First-principles data

DFT (PBEsol) run on SnRbCsF6 in P3m1, (11-20) face, t_film = 12.4 Å finished: valence band maximum below the vacuum level = 8.0 eV
DFT (PBEsol) run on cuprite (Cu2O), (111) face, t_film = 9.8 Å finished: valence band maximum below the vacuum level = 4.9 eV; vs measured: ionisation energy = 5.78 eV ((111) face, 90 K, 6 eV laser photoemission)
HSE06 hybrid DFT run on baddeleyite-type TiO2 in P21/c, (001) face, t_film = 9.9 Å (remark: doubtful: the cells may differ in a second way, such as a distortion that only some of them made, so their differences needn't come from the stated change) finished: valence band maximum below the vacuum level = 8.7 eV; vs measured: TiO2 (P42/mnm): ionisation energy = 7.57 eV (single crystal, (001) face, UPS work function plus XPS valence-band edge)
HSE06@PBE run on delta-GaSe in P63mc, free-standing 2D crystal, 1-layer finished: valence band maximum below the vacuum level = 6.2 eV; vs measured: GaSe (phase not stated): ionisation energy = 5.4 eV
DFT (PBEsol) run on ZrHfO4 in Pc, (010) face, t_film = 15.7 Å finished: valence band maximum below the vacuum level = 7.3 eV
HSE03 run on CdMg4S5 in I-4m2, (100) face, t_film = 8.1 Å finished: valence band maximum below the vacuum level = 6.7 eV
DFT (PBE) run on ZnSiAsSb in R3m, (11-20) face, t_film = 4.1 Å finished: valence band maximum below the vacuum level = 5.0 eV
PBE+D3(BJ) run on Sn3S2Se4 in C2/m, sheet, 1 layer finished: valence band maximum below the vacuum level = 6.1 eV
r2SCAN meta-GGA run on CdZn2Mg3O6 in P31m, (10-10) face, t_film = 14.9 Å finished: valence band maximum below the vacuum level = 6.0 eV
HSE06@PBE run on Al4GaAs5 in Cm, (010) face, t_film = 8.0 Å finished: valence band maximum below the vacuum level = 5.7 eV
DFT (PBEsol) run on Ca4PSbO in I4mm, (100) face, t_film = 9.1 Å finished: valence band maximum below the vacuum level = 2.6 eV
DFT (PBE) run on PtSnTeSSe2, neutral tellurium vacancy (VTe) in a sheet, 36-atom host supercell (remark: doubtful) finished: valence band maximum below the vacuum level = 5.1 eV
rVV10 run on SnPbSSe in R3m, (11-20) face, t_film = 8.4 Å finished: valence band maximum below the vacuum level = 4.7 eV
PBE0@PBE run on SnKCsCl6 in F-43m, (110) face, t_film = 3.7 Å finished: valence band maximum below the vacuum level = 8.5 eV
PBE+U run on ZnMg2Cl6, free-standing 2D crystal finished: valence band maximum below the vacuum level = 8.2 eV
DFT-LDA run on In3N2As in Imm2, (100) face, t_film = 5.6 Å finished: valence band maximum below the vacuum level = 5.1 eV
r2SCAN+rVV10 run on ZrTiSn2S8, sheet finished: valence band maximum below the vacuum level = 6.8 eV
DFT-LDA run on Ga2SeS in P63mc, free-standing 2D crystal, 4 layers thick (remark: doubtful) finished: valence band maximum below the vacuum level = 5.0 eV
DFT (PBEsol) run on chalcopyrite CuInS2 in I-42d, (110) surface, 3.9 Å film finished: valence band maximum below the vacuum level = 5.4 eV; vs measured: CuInS2 (I-42d): ionisation energy = 5.05 eV
r2SCAN meta-GGA run on Zn2HgCdS4 in Cm, (010) face, t_film = 9.9 Å finished: valence band maximum below the vacuum level = 6.1 eV
DFT-LDA run on orthorhombic Bi2Se3, free-standing 2D crystal, 2 layers thick finished: valence band maximum below the vacuum level = 5.5 eV
DFT (PBEsol) run on Li2NaH3 in P-3m1, (10-10) face, t_film = 13.1 Å finished: valence band maximum below the vacuum level = 4.1 eV
PBE0@PBE run on GeHfO3, sheet finished: valence band maximum below the vacuum level = 6.9 eV
DFT (PBE) run on ZnMg2O3 in I4/mmm, (001) face, t_film = 6.3 Å finished: valence band maximum below the vacuum level = 4.5 eV